Computed values

TiAl in P-3m1, 2 + 2 superlattice | GGA-PBE | atomic volume 16.9 Å^3/atom
CaGa2 in #166 | GGA-PBEsol | atomic volume 23.7 Å^3/atom
KF in #225, at 5 GPa | GGA-PBEsol | polycrystalline Poisson's ratio ν (Hill average) 0.335 | aggregate compressional wave velocity V_P 5.443 km/s | polycrystalline shear wave velocity 2.714 km/s | θ_D from elastic constants 355.6 K [experimental value: KF (Fm-3m) at ambient pressure: Poisson's ratio 0.28, Debye temperature 335 K (from measurements near half the Debye temperature); KF (NaCl structure, Fm-3m) at ambient pressure: longitudinal speed of sound 4.63 km/s (polycrystal, derived from elastic constants and density, VRH average), transverse speed of sound 2.548 km/s (polycrystal, derived from elastic constants and density, VRH average)]
TiAl3 in #65 | r²SCAN | DOS near E_F (about ±0.2 eV) 0.490 states/eV per atom | mean carrier speed at the Fermi energy 4.802 10⁵ m/s | direction-averaged Drude plasma frequency 5.352 eV | ρ_0λ averaged over transport directions 11.92 10⁻¹⁶ Ω m²
ordered PbSe0.5S0.5 in #123 | PET-OMAD-S (machine-learned potential) | enthalpy of mixing ΔH_mix from the Fm-3m end members PbSe and PbS 11.07 meV per atom
KLaS2 in #166 | PBEsol+D3(BJ) | conduction-band effective mass 0.67 mₑ
B2 AgCd, at 6 GPa | r²SCAN | atomic volume 17.6 Å^3/atom [experimental value: AgCd (Pm-3m) at ambient pressure: volume 18.46 Å³/atom (diffraction)]
Cu in #225, +2.25% biaxial strain in the (001) plane | GGA-PBEsol | 300 K lattice-scattering resistivity in the basal plane 1.721 μΩ·cm | phonon resistivity ρ_ph parallel to c at T = 300 K 1.751 μΩ·cm | electron-phonon coupling parameter 0.123 | conduction-electron mean free path at 300 K 39.14 nm [experimental value: unstrained Cu (Fm-3m): resistivity 1.67 μΩ cm (293 K, bulk), resistivity 1.724 μΩ cm (293 K), electron–phonon coupling constant 0.13 (average over Fermi surface)]
AlBNAs in #160 | SCAN (remark: without LO-TO splitting) | top zone-centre optical mode 848 cm-1
rutile MgF2 in #136, at 6 GPa | GGA-PBE | conduction-band effective mass 0.52 mₑ
TiPdSn in #216, on the lattice of HfPdSn | GLLB-SC | conduction-band effective mass 0.79 mₑ
normal spinel Mg2TiO4 in #227 | GGA-PBEsol (remark: doubtful) | conduction-band effective mass 2.64 mₑ
CdCuP in #194 | GGA-PBEsol | lowest Γ-point phonon frequency excluding acoustic modes (imaginary reported as negative) -48.77 cm-1
InAl2As3 in #156 | GGA-PBE | calculated min. direct gap 0.662 eV
cubic Mg2Sn | GGA-PBEsol | aggregate compressional wave velocity V_P 4.768 km/s | polycrystalline shear wave velocity 2.820 km/s | θ_D from elastic constants 315.8 K [experimental value: Debye temperature 240 K (300 K)]
TiNb3C4 in #221 | GGA-PBE (remark: doubtful: it includes the strain energy of another functional's geometry) | enthalpy of mixing ΔH_mix from the Fm-3m end members TiC and NbC -31.40 meV per atom
LiZn in #51 | PW91 (remark: doubtful: it includes the strain energy of another functional's geometry) | alloy formation energy referenced to the P63/mmc phases of lithium and zinc -200.6 meV per atom
Ag3VSe4 in I-43m | r²SCAN | calculated band-gap energy 0.18 eV
K4H3I in #221 | LDA | average electronic part of the relative permittivity 2.960 | mean long-wavelength refractive index 1.720 | n_e − n_o 0.000
Li2O in #225, -1% biaxial strain in the (001) plane | LDA | ΔE vs. the undeformed cell 1.325 meV per atom | mean in-plane stress (negative in compression) -2.508 GPa
B20 PtAl in P213, at 2.5 GPa | GGA-PBEsol | DOS near E_F (about ±0.2 eV) 0.204 states/eV per atom | G_Hill 84.71 GPa | E_VRH 224.7 GPa | C11 337.4 GPa | C12 154.5 GPa | C44 80.51 GPa
A15 Ta3Au | GGA-PBEsol | ρ_calc 17.72 g/cm³ | average nearest-neighbor distance 2.664 Å | length of lattice vector a 5.176 Å | mean distance d_avg of the 12 nearest atoms from the Au site 2.894 Å [experimental value: a = 5.222 Å (Cr3Si type)]
Ag3Pt in #221 | PET-OMAD-S (machine-learned potential) | G_Hill 43.09 GPa | E_VRH 117.6 GPa | maximum phonon frequency at Γ (simulation cell) 187.4 cm-1 | alloy formation energy referenced to the Fm-3m phases of platinum and silver 22.27 meV per atom | polycrystalline Poisson's ratio ν (Hill average) 0.364 | aggregate compressional wave velocity V_P 3.882 km/s
α-quartz SiO2 in #152, +1.5% biaxial strain in the (0001) plane | GGA-PBEsol | calculated min. direct gap 5.942 eV [experimental value: unstrained SiO2 (P42/mnm): optical gap 8.75 eV (single crystal, 290 K, optical absorption threshold)]